Computed values

Formula  Space group  Case  measured  Method  Result
NaFeCr4S8  Cm  start: HSE06  -  DFT (HSE06)  bandgap of the HSE06 calculation used as input to G0W0 1.01 eV
La$_2$O$_5$Sb  P$\bar{1}$  -  -  r²SCAN+rVV10  formation energy with respect to competing phases 52 meV atom⁻¹
AgAuIn3AsTe4  C2  -  -  r²SCAN+rVV10  modulus of elasticity in shear 12 GPa; modulus of elasticity 32 GPa
Be$_{12}$Nb  I4/mmm  -  bulk modulus = 177 GPa (D2b)  DFT-r2SCAN  bulk modulus B 137 GPa
CuO$_3$Ru  P2/m  -  -  DFT-r2SCAN  calculated band gap 0.0 eV
zirconia  P2$_1$/m  -  ZrO2 (monoclinic, P21/c): smallest direct gap = 5.3 eV (electron energy loss spectroscopy)  r²SCAN+rVV10  calculated direct band gap 4.79 eV
AgCu$_2$O$_4$P  P1  -  -  r²SCAN+rVV10  site magnetic moment (max.) 0.71 μB; magnetization 0.01 T; abs(P(E$_F$)) 5 %; ferromagnetic stabilization energy relative to the lowest competing magnetic order -9 meV per magnetic atom
O$_4$PtZn$_2$  Imma  -  -  DFT-r2SCAN  net spin moment 0.0 μB/atom
Mg3Ni2Mn3O8  C222  (011) surface  -  r²SCAN+U  γ$_{surf}$ 0.9 J m-2
TiTl2  R-3m  -  -  optB86b-vdW  net spin moment 0.0 μB/atom
CuNiPd$_3$Se$_4$  P2$_1$  -  -  DFT-r2SCAN  calculated density 7.68 g/cm³; formation energy with respect to competing phases 65 meV atom⁻¹; cohesive energy 3.72 eV/atom; electronic DOS g(E$_F$) 0.41 per eV per atom
HfTa2SiB2O12  I41md  -  -  DFT-HSE06  Young's modulus E from the HSE06 hybrid functional 357 GPa; shear modulus calculated with the HSE06 hybrid functional 139 GPa; bulk modulus 270 GPa
O$_6$Sn$_2$Ta  C2/c  -  -  r²SCAN+rVV10  net spin moment 0.0 μB/atom
Sr2FeAuS4  Cmcm  -  -  DFT-r2SCAN  E$_f$ -1.3 eV/atom
HfN2  I4/mcm  (213) surface  -  DFT-r2SCAN  electron work function 2.6 eV
BeB2C4  Cm  -  -  DFT-r2SCAN  V/N 8 Å³ per atom
AuHfO$_5$Ti  P2/m  -  -  r²SCAN+U  E$_f$ -2.7 eV/atom
CGeMn$_2$Mo  Cmcm  -  -  DFT-r2SCAN  V/N 13 Å³ per atom
Ni$_2$Pd$_3$  I4/mmm  u: 7.0, double counting: fixed, kelvin: 600  -  PBEsol+DMFT at 600 K with U = 7 eV and a fixed double counting  proportion of states on the magnetic ions at the poorer edge of the DMFT band gap, defined as 0 if the gap is absent or set by a broad band 0.00 %
cobalt monosilicide  P2$_1$/c  (10$\bar{2}$) facet, spin-unpolarized  CoSi (P213): work function = 4.87 eV (polycrystal)  DFT-r2SCAN  electron work function 5.0 eV
Al4GeC2  Fd-3m  -  -  DFT-r2SCAN  calculated density 3.47 g/cm³; formation energy with respect to competing phases 45 meV atom⁻¹; cohesive energy 4.88 eV/atom
Cs$_2$SnZn  I4$_1$/amd  -  -  DFT-HSE06  calculated band gap 0.3 eV
Co$_4$Fe$_3$Ti  P4/mmm  double counting: fixed, bands: r2scan, kelvin: 600  -  r²SCAN+DMFT at 600 K with a fixed double counting  proportion of states on the magnetic ions at the poorer edge of the DMFT band gap, defined as 0 if the gap is absent or set by a broad band 0.00 %; DMFT lasting moment m averaged over the Fe sites 2.38 μB
calcium metasilicate perovskite  I4/mcm  -  CaSiO3 (wollastonite (β), P-1): density = 2.9 g/cm³  DFT-r2SCAN  calculated density 4.24 g/cm³; formation energy with respect to competing phases 194 meV atom⁻¹; cohesive energy 6.14 eV/atom
Cu$_2$Ge$_2$Te$_3$  P1  -  -  r²SCAN+rVV10  E$_f$ -0.1 eV/atom
AuAlSi2  Pm  -  -  DFT-r2SCAN  net spin moment 0.0 μB/atom
Ni2WO6  P3  -  -  r²SCAN+U  E$_f$ -1.5 eV/atom
Ba2MnSi2O7I  P4bm  -  -  DFT-HSE06  calculated direct band gap 3.34 eV; calculated density 4.99 g/cm³; formation energy with respect to competing phases 59 meV atom⁻¹
MgNi4CrO7  C2/m  -  -  DFT-HSE06  V/N 10 Å³ per atom
AcLa$_2$MnO$_3$PTe  P4/nmm  -  -  DFT-HSE06  V/N 21 Å³ per atom
cobalt pyroarsenate  Cc  -  -  r²SCAN+U  net spin moment 0.3 μB/atom
CaCdSe$_2$  P2/m  -  -  DFT-r2SCAN  V/N 27 Å³ per atom